First-principles data

Compound & Symmetry & Method & Volume [Å^3/atom] & observed \\
\hline
orthorhombic KCuHfTe$_3$ & Cmcm & r²SCAN+rVV10 & 28.6 & - \\
hexagonal Y$_5$Pb$_3$ & P6$_3$/mcm & r2SCAN & 29.4 & - \\
La2Cu6Zn11 & R-3m & r2SCAN & 15.5 & - \\
orthorhombic Rb$_2$PtAl$_2$S$_5$ & Imm2 & r²SCAN+rVV10 & 24.9 & - \\
boehmite (aluminum oxyhydroxide) & Cmc2$_1$ & r2SCAN & 8.0 & volume 8.16 Å³/atom (diffraction) \\
tetragonal ordered Tl$_2$Te$_{0.25}$Se$_{0.75}$ & P-4 & PBE & 34.7 & - \\
rhombohedral CsSbBr$_6$ & R-3 & r2SCAN & 36.1 & - \\
cubic La$_4$Cu$_3$MoO$_{12}$ & Im-3m & r2SCAN & 12.2 & La4Cu3MoO12 (Pm): volume 14.90 Å³/atom (153 K, diffraction) \\